First-principles data

PBE+D3(BJ) gives zinc blende SZn in F-43m, cubic (-0.5% uniaxial strain along [111]) a volume of 19.4 Å³ per atom. Measurements on unstrained SZn (F-43m) find a volume of 20.51 Å³/atom (diffraction). PBEsol gives InN$_{3}$ScY in I4mm, tetragonal a volume of 12.8 Å³ per atom. MACE-MPA-0 (machine-learned potential) predicts that rutile O$_{2}$Sn in P4$_{2}$/mnm, tetragonal (-1% biaxial strain in the (001) plane) has a volume of 12.4 Å³ per atom. In experiments on unstrained O2Sn (P42/mnm), the volume is 11.92 Å³/atom (diffraction). PET-OMat-S (machine-learned potential) predicts that BeLiP in P4/nmm, tetragonal has a volume of 13.0 Å³ per atom. Measurements on BeLiP (P4/nmm) find a volume of 13.15 Å³/atom (diffraction). SCAN predicts that BaTe$_{3}$ in P-42$_{1}$m, tetragonal has a volume of 35.7 Å³ per atom. PBE gives rock salt OSr a volume of 17.6 Å³ per atom. In the lab, it shows a volume of 17.18 Å³/atom (diffraction). PBE gives rock-salt MgS in Fm-3m (-1.5% uniaxial strain along [110]) a volume of 17.7 Å³ per atom. Experimentally, unstrained MgS (Fm-3m) has a volume of 17.61 Å³/atom (diffraction). PBEsol gives BeCdSSe in P3m1, trigonal (-1.2% biaxial strain in the (0001) plane) a volume of 20.2 Å³ per atom. PBEsol gives antifluorite Li2Se in Fm-3m a volume of 17.5 Å³ per atom. When it is measured, the volume is 18.05 Å³/atom (diffraction). PET-OMat-S (machine-learned potential) predicts that W2RhAl5 in P4/mmm has a volume of 15.1 Å³ per atom. PBEsol predicts that VWC in Pmn21 has a volume of 11.4 Å³ per atom. PBEsol predicts that AlCaHSi in P3m1, trigonal has a volume of 16.7 Å³ per atom. AM05 predicts that Mo (at 5 GPa) has a volume of 15.0 Å³ per atom. As measured, Mo (Im-3m) at ambient pressure has a volume of 15.57 Å³/atom (diffraction). LDA gives F$_{2}$HNa in R-3m, rhombohedral (at 6 GPa) a volume of 9.8 Å³ per atom. In experiments on F2HNa (R-3m) at ambient pressure, the volume is 11.98 Å³/atom (diffraction). r²SCAN predicts that AlB2-type B$_{2}$Zr in P6/mmm, hexagonal (-1% biaxial strain in the (10-10) plane) has a volume of 10.1 Å³ per atom. Measurements on unstrained B2Zr (P6/mmm) find a volume of 10.18 Å³/atom (diffraction). GFN1-xTB (tight binding) gives alpha-Ti in P63/mmc (-1.6% biaxial strain in the (0001) plane) a volume of 17.9 Å³ per atom. When unstrained Ti (P63/mmc) is measured, the volume is 17.64 Å³/atom (diffraction). PET-OMAD-S (machine-learned potential) predicts that B2 AlRh (-1.5% uniaxial strain along [111]) has a volume of 13.0 Å³ per atom. PBEsol+U gives BeS$_{2}$SeZn$_{2}$ in P3m1, trigonal (+1.5% biaxial strain in the (0001) plane) a volume of 19.1 Å³ per atom. PET-OMAD-S (machine-learned potential) predicts that Cu$_{2}$Se$_{2}$Tl in I4/mmm, tetragonal has a volume of 20.1 Å³ per atom. PBE predicts that AgSb in P3m1, trigonal has a volume of 23.5 Å³ per atom. SevenNet-0 (machine-learned potential) predicts that AgCu$_{2}$Ru in P3m1, trigonal has a volume of 14.0 Å³ per atom. PBEsol gives C$_{2}$HfNb in P4/mmm, tetragonal a volume of 11.6 Å³ per atom. GFN1-xTB (tight binding) gives Si-II a volume of 16.8 Å³ per atom. As measured, Si (Fd-3m) has a volume of 20.02 Å³/atom (298 K, diffraction). PET-OMat-S (machine-learned potential) gives CrB-type GaLa in Cmcm, orthorhombic a volume of 28.0 Å³ per atom. r²SCAN gives hcp Cd a volume of 22.0 Å³ per atom. In experiments on it, the volume is 21.59 Å³/atom (diffraction). PBE predicts that TaMoN2 in P-6m2 has a volume of 10.6 Å³ per atom. PBE gives hcp Sc a volume of 24.7 Å³ per atom. As measured, Sc (P63/mmc) has a volume of 24.81 Å³/atom (diffraction). EAM (force field) predicts that WMo in P21/m has a volume of 15.8 Å³ per atom. PBEsol predicts that CdTe$_{2}$Zn in R3m, rhombohedral has a volume of 31.1 Å³ per atom. r²SCAN gives C$_{2}$K$_{2}$MgO$_{6}$ in R-3m, rhombohedral a volume of 12.0 Å³ per atom. PBEsol gives B1 SeY a volume of 23.0 Å³ per atom. In experiments on it, the volume is 23.19 Å³/atom (diffraction). PET-OMat-S (machine-learned potential) predicts that hexagonal Li$_{3}$P has a volume of 14.6 Å³ per atom. When it is measured, the volume is 14.63 Å³/atom (167 K, diffraction).